Simulation summary

When Al₂Ni₃Sn in P-3m1 is calculated with hybrid DFT (HSE06), the lowest optical-branch frequency at the BZ center (negative for an imaginary mode) is 96.03 cm⁻¹.
When MgCdO2 in Pmmn is calculated with DFT (LDA), the calculated direct gap E_g,dir is 1.582 eV.
We ran DFT-PBEsol on EuMoCoP2 in I-4m2 (on the lattice of EuFeCoP2) and found that its lowest optical-branch frequency at the BZ center (negative for an imaginary mode) is 131.4 cm⁻¹.
We ran WC on LaN in P63/mmc (remark: doubtful: it includes the strain energy of another functional's geometry) and found that its energy difference ΔE with respect to the wurtzite phase is 211.1 meV/atom.
When CaZrN2 in R-3m is calculated with PBEsol on HSE06 bands+SOC (remark: doubtful), the isotropically averaged electron mobility μ_e at 300 K is 312.4 cm²/(V s), the basal-plane component of the electron mobility tensor at 300 K is 319.7 cm²/(V s), the μ_n (∥ c, T = 300 K) is 297.8 cm²/(V s), the average electron mobility in the strained plane at 300 K is 319.7 cm²/(V s), the electron drift mobility at 300 K, perpendicular to the strain plane is 297.8 cm²/(V s) and the p-type carrier mobility at 300 K (orientational average) is 160.8 cm²/(V s).
We ran DFT-PBEsol on Al₃Pt₄Ti in I4/mmm and found that its V/N is 14.7 Å³/atom.
We ran DFT (r2SCAN) on B₂CdO₆Si in R-3 and found that its lowest optical-branch frequency at the BZ center (negative for an imaginary mode) is 152.2 cm⁻¹.
We ran DFT-PBEsol on O₈Sr₆Zr in Fm-3m (+4.5% uniaxial strain parallel to [111]) and found that its calculated direct gap E_g,dir is 3.612 eV.
When AlF₆Rh in R-3 (uniaxially strained by +3% along [1-100], zero transverse strain) is calculated with B3PW91, the calculated electronic band gap is 4.41 eV.
When InLaTe₂ in R3m is calculated with DFT (LDA) (remark: doubtful: it includes the strain energy of another functional's geometry), the formation energy per atom is -0.91 eV/atom.
We ran r²SCAN+D3(BJ) on RbKLi2Se2 in P4mm (+3% biaxial strain in the (110) plane, other dimensions held) and found that its total (electronic + ionic) dielectric constant is 8.5.
When AgPd₄ in R-3m is calculated with DFT-PBEsol, the lowest optical-branch frequency at the BZ center (negative for an imaginary mode) is 51.75 cm⁻¹.
We ran DFT (r2SCAN) on O₈Pb₂SiSn in Cmmm and found that its V/N is 11.9 Å³/atom.
We ran PET-MAD-S 1.6 (machine-learned potential) on TaV3In2C2 in P3m1 and found that its C44 is 96.70 GPa, its Poisson's ratio from the Hill-averaged bulk and shear moduli is 0.240, its longitudinal wave velocity of the polycrystalline aggregate is 5.391 km/s, its isotropic aggregate V_S is 3.154 km/s and its elastic-constant Debye temperature T_D is 433.1 K.
When AgFGeSe in P4/nmm is calculated with SevenNet-0 (machine-learned potential), the lowest optical-branch frequency at the BZ center (negative for an imaginary mode) is -93.72 cm⁻¹.
In the lab, Ba2SnO4 (I4/mmm) shows a volume of 16.17 Å³/atom (diffraction). We ran rigid-ion Morse (force field) on barium orthostannate in P2₁/m and found that its V/N is 20.5 Å³/atom.